BeZnS2 (P-4m2, no. 115) / PBEsol / length of lattice vector a: 3.584 angstrom / unit-cell edge length c: 5.152 angstrom / theoretical density: 3.475 g/cm^3 / avg. NN distance r_NN: 2.168 angstrom / shortest bond length from Be to its first coordination sphere: 2.126 angstrom / maximum first-shell bond length around beryllium: 2.126 angstrom
HfTaNbN3 (I4mm, no. 107) / r2SCAN+SOC (remark: doubtful: it includes the strain energy of another functional's geometry) / E_f: -1.4 eV/atom
InAl2N3 (I-4m2), -1.5% biaxial strain in the (001) plane / PBEsol / computed energy band gap: 1.7 eV
ZrPtGe (F-43m), -2% uniaxial strain along [110] / HSE06@PBE / computed minimum vertical band gap: 2.215 eV
antifluorite lithium selenide (Fm-3m, no. 225) / r²SCAN / computed minimum vertical band gap: 4.091 eV
NbTa2CN2 (P-6m2, no. 187) / PET-OMat-S (machine-learned potential) / softest optical mode frequency at q = 0 (negative if unstable): 115.2 cm^-1
rock-salt scandium antimonide (Fm-3m, no. 225), +0.5% biaxial strain in the (110) plane / LDA / computed energy band gap: 0.0 eV
Sr3Ca (Pm-3m, no. 221) / PBE / enthalpy of mixing ΔH_mix with respect to pure Fm-3m calcium and Fm-3m strontium: 12.60 meV/atom
rock-salt lanthanum phosphide (Fm-3m, no. 225) / PBEsol / length of lattice vector a: 5.977 angstrom / theoretical density: 5.285 g/cm^3 / avg. NN distance r_NN: 2.988 angstrom [experiment: a = 6.025 Å (NaCl type), density 5.22 g/cm³]
hcp yttrium, at 4 GPa / PET-OMAD-S (machine-learned potential) / volume: 28 Å3/atom [experiment: Y (P63/mmc) at ambient pressure: volume 33.79 Å³/atom (diffraction)]
beta-cobalt aluminide / AM05 (remark: doubtful) / average v_F: 3.264 10⁵ m/s
CdZnSe2 (P3m1, no. 156) / PBEsol (remark: without LO-TO splitting) / highest optical phonon frequency at Γ: 210 cm^-1